Simulation summary

Formula; Symmetry; Case; Method; Mean atomic volume [Å3/atom]; experimental value
PbSnZn2Te4; I-4; -; HSE06; 36.8; -
CsLiGeF6; P312; -1.5% (0001) biaxial strain; optB88-vdW; 16.5; -
HfNbNi; Ima2; -; PBEsol; 16.1; -
HgCN2; P21/c; -; r2SCAN+rVV10; 15.0; volume 15.25 Å³/atom (diffraction)
Hf2MoRu; P4/mmm; -; vdW-DF-cx; 17.2; -
Ca2Cu3Si; R-3m; -; PET-MAD-S 1.6 (machine-learned potential); 17.1; -
PbSiO3; Pm-3m; -3% (001) biaxial strain; BLYP; 10.9; unstrained PbSiO3 (P2/c): volume 14.79 Å³/atom (diffraction)
KBeBr3; Cmc21; -; HSE06; 32.6; -